Computed values

## P2 Zr1 (Pnma), under uniaxial strain of +3% in the [010] direction
r²SCAN results
V/N: 17.1 A^3/atom
lab value: unstrained P2 Zr1 (Pnma): volume = 16.69 Å³/atom (diffraction)

## 1T-HfS2, under uniaxial strain of -2% in the [1-100] direction
LDA results
harmonic mean of the directional hole effective masses: 0.575 m₀

## Fe1 Ge2 (Fmmm), biaxially strained by +2% in the (110) plane
PBEsol results
E(ε) − E(0): 10.43 meV/atom
mean biaxial stress (tension positive): 5.885 GPa

## Ba1 Be1 S4 (P21/c)
PBEsol results
remark: doubtful: it includes the strain energy of another functional's geometry
formation energy per atom: -0.80 eV per atom